DFT results

Al₃Ni₂Ti (P3̄m1, no. 164) by PBE => average DOS within approximately ±0.2 eV of the Fermi level 0.825 states/eV per atom
L21 Zn₂AgAu by PET-MAD-S 1.6 (machine-learned potential) => atomic volume 16 Å3/atom [lab value: volume 15.60 Å³/atom (diffraction)]
MoWTe₄ (P6̄m2, no. 187) by GW (G0W0 from PBE) => calculated VBM–CBM gap 0.9 eV
Zn₃S₂Se (P3m1, no. 156), -4.5% biaxial strain in the (0001) plane, other dimensions held by PBEsol => calculated minimum vertical band gap 1.636 eV
AlInTe₃ (Cm, no. 8) by PBE+D3(BJ) => formation energy -0.3 eV atom⁻¹
MoSSe (P-6m2), P-6m2 order with 30% unlike pairs by PBE+D3(BJ) => configurational energy relative to the ordered P6̄m2 structure containing 35% unlike pairs 1.532 meV per atom
FeRbF₄ (Pmmn, no. 59) by r²SCAN => magnetic moment 0.0 μ_B/atom
FeCdPb₂O₄ (Pmmm, no. 47) by r²SCAN => average DOS within approximately ±0.2 eV of the Fermi level 0.173 states/eV per atom, spin polarisation of the electronic states near the Fermi level -8.01 %, largest atomic spin magnetic moment 3.327 μ_B
Ti5Al2C3 (R-3m) by PBE => average DOS within approximately ±0.2 eV of the Fermi level 0.333 states/eV per atom
YHfFe4 (F-43m) by PBE => average DOS within approximately ±0.2 eV of the Fermi level 0.688 states/eV per atom, spin polarisation of the electronic states near the Fermi level 13.63 %, largest atomic spin magnetic moment 1.837 μ_B
WSeS (P6̄m2, no. 187), +2.4% biaxial strain in the (0001) plane, other dimensions held by PBE+D3(BJ) => average nearest-neighbor distance ⟨d_NN⟩ 2.479 Å, shortest Se–neighbor distance in the first coordination shell 2.539 Å, longest Se–X distance (X = first-shell neighbor) 2.546 Å
Ga₂Pd₃Gd (P6/mmm, no. 191) by PBE+U => atomic volume 18 Å3/atom
MnFe₅ (P3̄m1, no. 164) by PBE => atomic volume 11 Å3/atom
Sr2Ag5Zn5 (P6mm) by PET-OMat-S (machine-learned potential) => Hill shear modulus 24.70 GPa, E_VRH 64.92 GPa, elastic stiffness constant C11 86.67 GPa, elastic stiffness constant C12 36.87 GPa, elastic stiffness constant C13 44.10 GPa, elastic stiffness constant C33 104.7 GPa
Mn₂SrO₄ (C2/c, no. 15), +0.5% uniaxial strain along [100] by PBE (remark: doubtful) => conduction-band effective mass 1.37 m_0
calcite-type VBO3 (R-3c) by PBE => magnetic moment 0.4 μ_B/atom [lab value: net moment 0.362 μB/atom (from static magnetisation)]
MoW₂ZrN₄ (P2/m, no. 10), +0.8% uniaxial strain along [100] by PBEsol => calculated VBM–CBM gap 0.0 eV
TiMn2 (P63/mmc), +1.2% biaxial strain in the (0001) plane by PBE => average DOS within approximately ±0.4 eV of the Fermi level 1.279 states/eV per atom, spin polarisation of the electronic states near the Fermi level 14.71 %, largest atomic spin magnetic moment 0.641 μ_B, energy relative to the unstrained structure 3.532 meV per atom, average in-plane stress (σ_xx + σ_yy)/2 (tensile > 0) 3.831 GPa
Mo₃WSe₁₂ (Pm, no. 6) by r2SCAN+rVV10 => calculated VBM–CBM gap 0.4 eV
BiSb3Te6 (R3m), -1% biaxial strain in the (0001) plane by PBE+D3(BJ) => unit-cell edge length a 4.258 Å, unit-cell edge length c 60.52 Å, mass per unit volume 7.023 g/cm^3, average nearest-neighbor distance ⟨d_NN⟩ 3.039 Å, shortest Bi–neighbor distance in the first coordination shell 3.051 Å, longest Bi–X distance (X = first-shell neighbor) 3.224 Å
TiNbTa₄C₄ (C2/m, no. 12) by PET-OMat-S (machine-learned potential) (remark: without LO-TO splitting) => top zone-centre optical mode 679 cm^-1
Sb2SeTe2, sheet by WC => E_vac − E_CBM 4.4 eV
SnO₂ (P6₃22, no. 182) by PBEsol => atomic volume 24 Å3/atom [lab value: SnO2 (P42/mnm): volume 11.92 Å³/atom (diffraction)]
MnCo (Pm3̄m, no. 221) by TPSS => atomic volume 11 Å3/atom
AlGaNSb (R3m, no. 160) by PET-OMat-S (machine-learned potential) (remark: without LO-TO splitting) => top zone-centre optical mode 530 cm^-1
PdIr₂ (I4/mmm, no. 139), -1.6% biaxial strain in the (001) plane by LDA => average DOS within approximately ±0.2 eV of the Fermi level 1.232 states/eV per atom, average v_F 4.163 10⁵ m/s
AlAg₂Li (P4/mmm, no. 123), +1.5% biaxial strain in the (001) plane, other dimensions held by PBE+SOC => average DOS within approximately ±0.2 eV of the Fermi level 0.261 states/eV per atom, average v_F 11.86 10⁵ m/s
GaAlSc₂Mg₂O₈ (Pm, no. 6), -0.8% uniaxial strain along [100] by LDA => unit-cell edge length a 5.569 Å, b-axis length 3.251 Å, unit-cell edge length c 8.458 Å, mass per unit volume 4.037 g/cm^3, average nearest-neighbor distance ⟨d_NN⟩ 1.925 Å, shortest Ga–neighbor distance in the first coordination shell 1.897 Å
Al₂Ga (Cmcm, no. 63) by PBE => calculated VBM–CBM gap 0.0 eV
SnAgAu₂ (P6̄m2, no. 187), +2% biaxial strain in the (0001) plane, other dimensions held by LAK => average DOS within approximately ±0.2 eV of the Fermi level 0.495 states/eV per atom
TaNb3VN5 (R3m), at 4 GPa by TPSS => average DOS within approximately ±0.2 eV of the Fermi level 0.532 states/eV per atom
HfZr3O8 (Cmmm) by PBEsol (remark: doubtful) => reciprocal of the direction-averaged inverse hole effective mass 0.701 m_0